Simulation summary

TaSiAs (space group P4/nmm, tetragonal) by r2SCAN meta-GGA → phonon-induced electrical resistivity parallel to the basal plane at 300 K 42.11 μΩ·cm, phonon-induced electrical resistivity in the c direction at 300 K 41.88 μΩ·cm, λ 0.276, electronic mean free path ℓ at 300 K 8.064 nm; vs experiment: TaSiAs (P4/nmm): resistivity 310 μΩ cm (nanostructure, 620 nm, in the basal plane, 300 K, four-terminal resistance), resistivity 154 μΩ cm (nanostructure, 255 nm, 300 K, four-terminal resistance)
Sr$_{2}$Si$_{3}$Al$_{5}$ (space group P$\bar{4}$m2, tetragonal) by r2SCAN meta-GGA → phonon-induced electrical resistivity parallel to the basal plane at 300 K 17.59 μΩ·cm, phonon-induced electrical resistivity in the c direction at 300 K 143.3 μΩ·cm, λ 0.587, electronic mean free path ℓ at 300 K 6.360 nm